Computed values

With r²SCAN, we obtain for Li2TiSiO5 in P4/nmm a ρ of 3.11 g/cc, an energy relative to competing phases of -16 meV/atom and a cohesive energy Ec of 5.92 eV/atom. With r²SCAN, we obtain for tetragonal ScIrPt2 in No. 123 a shear elastic modulus of 127 GPa and an E of 323 GPa. With GGA-PBE, we obtain for monoclinic BaSnS2 in No. 14 a net magnetic moment μ of 0.00 μB/atom. Calculations on tetragonal EuSe2 (europium diselenide) in No. 140 with r²SCAN (remark: the magnetic order is undecided) yield a maximum local moment m_max of 6.81 Bohr magnetons, a magnetization of 1.04 T, a modulus of the electron spin polarization P(EF) of 86 % and a lowest energy among non-FM spin configurations, referenced to FM of 1 meV per magnetic atom. In experiments on EuSe2 (I4/mcm), the saturation moment per atom is 2.333 μB (tetragonal, single crystal, in a saturating field, 2 K, isothermal magnetisation). With r²SCAN, we obtain for orthorhombic Fe8Rh3Al in No. 44 a calculated electronic band gap of 0.00 eV. With HSE, we obtain for monoclinic Pb2Cl3F in No. 9 a calculated electronic band gap of 4.73 eV. With r²SCAN, we obtain for Na3AcO3 in Pm-3m a calculated Eg (direct) of 0.80 eV. Calculations on tetragonal YTi2Si2C in No. 123 with r²SCAN yield a ρ of 4.36 g/cc, a cohesive energy Ec of 5.86 eV/atom and an electronic density of states at the Fermi level N(EF) of 0.444 per eV per atom. Calculations on triclinic Fe3Al2Ge3 in No. 2 with DFT-LDA yield a ρ of 7.24 g/cc and an electronic density of states at the Fermi level N(EF) of 0.05 per eV per atom. With GGA-PBE, we obtain for tetragonal MgP2O6 (magnesium metaphosphate) in No. 98 a formation energy from the elements of -2.30 eV/atom. With r2SCAN+U, we obtain for BiMnO3 in C2/c a lowest energy among non-FM spin configurations, referenced to FM of 29 meV per magnetic atom. With r²SCAN, we obtain for Mn2TlAsTe in I4mm a lowest energy among non-FM spin configurations, referenced to FM of -393 meV per magnetic atom. Calculations on tetragonal Ti2TaVC4 in No. 139 with r²SCAN yield a ρ of 7.72 g/cc, a cohesive energy Ec of 7.37 eV/atom and an electronic density of states at the Fermi level N(EF) of 0.35 per eV per atom. Calculations on CrRuF7 in P21 with r2SCAN+U yield a maximum local moment m_max of 2.21 Bohr magnetons, a magnetization of 0.00 T and a lowest energy among non-FM spin configurations, referenced to FM of -25 meV per magnetic atom. With r²SCAN, we obtain for rhombohedral Cd3(AsO4)2 (cadmium orthoarsenate) in No. 166 a net magnetic moment μ of 0.00 μB/atom. With r²SCAN, we obtain for YBO3 in C2221 a formation energy from the elements of -3.23 eV/atom. With r2SCAN+U, we obtain for trigonal Ca2Ni3F12 in No. 149 a formation energy from the elements of -2.77 eV/atom. Calculations on tetragonal V3Co3Ni2Pt4 in No. 119 with r²SCAN yield a volume of 12.8 Å^3/atom. Calculations on tetragonal LiGa4 in No. 87 with GGA-PBE yield a ρ of 5.42 g/cc, a cohesive energy Ec of 2.55 eV/atom and an electronic density of states at the Fermi level N(EF) of 0.33 per eV per atom. Calculations on monoclinic Os2SbPTe2 in No. 4 (non-spin-polarized) with GGA-PBE yield a formation energy from the elements of -0.15 eV/atom. Calculations on Ruddlesden–Popper Li2La2Ti3O10 with GGA-PBEsol yield a volume of 11.3 Å^3/atom. Calculations on rhombohedral KTa(BO3)2 in No. 148 with r²SCAN yield a formation energy from the elements of -2.77 eV/atom. With AFQMC on cohesion (against r2SCAN), we obtain for hexagonal MgCN3H3 in No. 176 a cohesive energy correction ΔE_coh from AFQMC of -0.01 eV/atom. With an optimally tuned hybrid with spin-orbit coupling, we obtain for triclinic Pb3TiO5 in No. 1 a calculated electronic band gap of 3.66 eV. With r²SCAN, we obtain for RbLuMgF6 in F-43m an optical dielectric constant calculated with r2SCAN of 2.04. With r²SCAN, we obtain for tetragonal VW8Os in No. 139 a ρ of 18.39 g/cc, an energy relative to competing phases of 47 meV/atom, a cohesive energy Ec of 7.67 eV/atom and an electronic density of states at the Fermi level N(EF) of 0.60 per eV per atom. Calculations on cubic TiFe in No. 221 with GGA-PBE yield a ρ of 6.68 g/cc, an energy relative to competing phases of -125 meV/atom, a cohesive energy Ec of 5.52 eV/atom and an electronic density of states at the Fermi level N(EF) of 0.23 per eV per atom. Experiment gives it a density of 6.5 g/cm³ (CsCl type). With r²SCAN, we obtain for Ca2Ag2In in P4/mbm a calculated electronic band gap of 0.00 eV. With HSE, we obtain for rhombohedral CaZrN2 in No. 166 a B (HSE06) of 178 GPa, a G_HSE06 of 135 GPa and a Young's modulus E from the HSE06 hybrid functional of 324 GPa. With r²SCAN, we obtain for tetragonal Ti4MoSi3 in No. 140 a formation energy from the elements of -0.76 eV/atom. Calculations on matlockite-type barium fluoride iodide with HSE yield a net magnetic moment μ of 0.00 μB/atom. With G0W0 from r2SCAN, we obtain for trigonal LaPdSbO6 in No. 149 (start: r²SCAN) a lowest direct r2SCAN+G0W0 bandgap of 3.80 eV and an offset of the smallest direct gap above the band gap in G0W0 starting from r2SCAN of 0.03 eV.